Calculated properties

We ran DFT (r2SCAN) on Sc5As4S in I4/m and found that its volume per atom is 20 Å³ per atom.
We ran DFT (r2SCAN) on a (100)-oriented surface of SrAg2Zn2 in P4/nmm (4.5 Å thick film) and found that its average nearest-neighbor distance is 2.712 angstrom, its slab thickness between the outermost nuclei is 2.726 angstrom and its shortest interatomic contact is 2.573 angstrom.
We ran PET-OMAD-S (machine-learned potential) on cadmium on the gallium site (Cd_Ga) in LaYPd5Ga2 in P4/mmm (1 out of 8) and found that its substitution energy is 1.2 eV.
When MnV2O4 in I41/amd is calculated with DFT (PBEsol) (remark: not the ground state), the DOS within ~0.4 eV of E_F is 0.808 states/eV per atom, the near-E_F spin polarization is 66.07 % and the largest atomic spin magnetic moment is 3.938 μB. As measured, MnV2O4 (Fd-3m) has an ordered moment of 4.2 μB (for Mn, roughly, at 5 K, by neutron diffraction, on a powder).
We ran DFT (PBEsol) on germanium on the carbon site (Ge_C) (site 1 of 3) in B4C in Cm (1 out of 12) (remark: doubtful: the cell isn't fully relaxed) and found that its calculated max. energy gap near E_F is 2.744 eV and its calculated E_LUMO − E_HOMO is 2.744 eV. As measured, undoped B4C (rhombohedral, R-3m) has a band gap of 2.1 eV (298 K, listed as direct).
When a (001)-oriented surface of orthorhombic LaYO3 (8.8 Å thick film) is calculated with HISS (remark: doubtful: it includes the strain energy of another functional's geometry), the specific surface energy is 1.3 J m⁻².
When a (11-20)-oriented surface of KYO2 in P63/mmc (6.9 Å thick film) is calculated with DFT (PBEsol), the specific surface energy is 1.0 J m⁻².
When BeSiP2 in Pmn21 is calculated with DFT (r2SCAN), the volume per atom is 17 Å³ per atom.
We ran DFT-LDA on a (10-10)-oriented surface of Hf2ZnC in P63/mmc (8.4 Å thick film) and found that its work function φ is 3.4 eV.
We ran hybrid DFT (HSE06) on a (100)-oriented surface of Mg6CuZn in I4/mmm (11.0 Å thick film) (remark: doubtful: it includes the strain energy of another functional's geometry) and found that its specific surface energy is 0.8 J m⁻².
When platinum on the iron site (Pt_Fe) in Mn3FeB4 in Pm (1 out of 4) is calculated with SevenNet-0 (machine-learned potential), the substitution energy is 0.9 eV.
When a (10-10)-cut slab of CoAuSn4 (t_film ≈ 8 Å, surface ∥ parent {211}_cubic, outermost Sn → Bi) is calculated with hybrid DFT (HSE06), the calculated band-gap energy is 0.0 eV.
We ran SOGGA11 on gallium on the aluminum site (Ga_Al) (next to 8 Al, 1 Cu, 2 Ti and 1 W) in Ti2WCuAl8 in Amm2 (1 out of 24) and found that its DOS within ~0.4 eV of E_F is 0.438 states/eV per atom.
When Ni6Sn7Bi in Pm is calculated with HSE12, the DOS within ~0.4 eV of E_F is 0.275 states/eV per atom.
We ran r2SCAN+D3(BJ) on the (001) surface of Ag2S in P212121 (10.6 Å film) and found that its conduction band minimum below the vacuum level is 5.1 eV. Measurements on Ag2S (P21/c) find an electron affinity of 3.66 eV.
When Zr8ZnO9 in P1 (middle impurity pair) is calculated with DFT (PBEsol) (remark: doubtful: the cell, or its vacuum, may be too small for this result), the binding energy E_b of the defect pair (negative for attraction) is 0.197 eV.
When a 2D slab of AsSBr in P21/m (3-layer) is calculated with HSE06+D3, the calculated lowest direct bandgap is 2.098 eV.
We ran v2-sregTM on CaZn2Sb2 in Amm2 and found that its DOS within ~0.4 eV of E_F is 0.126 states/eV per atom.
When Ta2VO6 in C2/m is calculated with PBEsol+DMFT, the maximum dynamically screened moment of a d shell in the paramagnetic state is 2.955 μB and the largest unscreened (instantaneous) d-shell local moment is 3.018 μB.
When Cu substituting for Mg in antiperovskite MgCo3C in Pm-3m (25% Cu) is calculated with PBEsol+DMFT, the maximum dynamically screened moment of a d shell in the paramagnetic state is 0.405 μB and the largest unscreened (instantaneous) d-shell local moment is 1.445 μB.
When copper on the cadmium site (Cu_Cd) in wurtz-stannite Ag2CdSiS4 (1 out of 4) is calculated with DSH, the calculated max. energy gap near E_F is 2.386 eV and the calculated E_LUMO − E_HOMO is 0.000 eV. As measured, undoped Ag2CdSiS4 (Pmn21) has a band gap of 2.56 eV (powder, diffuse reflectance).
We ran DFT (r2SCAN) on a (100)-oriented surface of LaRhPtAl2 in P4/nmm (4.3 Å thick film) and found that its calculated band-gap energy is 0.0 eV.
We ran hybrid DFT (HSE06) on a (001)-oriented surface of KTlCl4 in I41/a (15.1 Å thick film) and found that its ionization energy is 8.7 eV.
When Bi2AsTe in R-3m is calculated with PET-OMat-S (machine-learned potential), the volume per atom is 30 Å³ per atom.
When tin on the arsenic site (Sn_As) (site 2 of 2) in In3N2As in P3m1 (1 out of 6) is calculated with DFT (PBEsol) (remark: doubtful), the substitution energy is 0.9 eV.
When Zr4TiC4N in Imm2 is calculated with DFT (r2SCAN), the DOS within ~0.4 eV of E_F is 0.166 states/eV per atom and the mixing energy relative to Ti5C4N and Zr5C4N in the Immm structure is 39.11 meV atom⁻¹.
We ran DFT (r2SCAN) on a neutral H interstitial in Sc2Pt9Zn in P4/mmm (24-atom cell) and found that its maximum host-atom displacement is 0.108 angstrom.
When a (010)-oriented surface of La2C2O in C2/c (6.4 Å thick film) is calculated with hybrid DFT (HSE06) (remark: doubtful: it includes the strain energy of another functional's geometry), the specific surface energy is 0.8 J m⁻².
We ran rev-vdW-DF2 on a 2D slab of NbBSe in R-3m (1-layer slab) and found that its calculated band-gap energy is 0.0 eV.
When the (110) surface of orthorhombic PtSi in Pnma (7.6 Å film) is calculated with r2SCAN+SOC, the work function φ is 4.9 eV. In experiments on PtSi (Pnma), the work function is 5.4 eV (300 K).
We ran DFT (r2SCAN) on a neutral potassium interstitial (K_i) in K2MgCoH6 in P-3 (simulation box of 30 atoms) and found that its DOS within ~0.4 eV of E_F is 0.123 states/eV per atom, its near-E_F spin polarization is 99.12 %, its net spin magnetisation per cell is 4 μB and its largest atomic spin magnetic moment is 0.947 μB.
We ran PBEsol+SOC on a (110)-cut slab of OsAl (approximately 11 Å thick, with Ru on the outermost Os sites) and found that its DOS within ~0.2 eV of E_F is 0.852 states/eV per atom.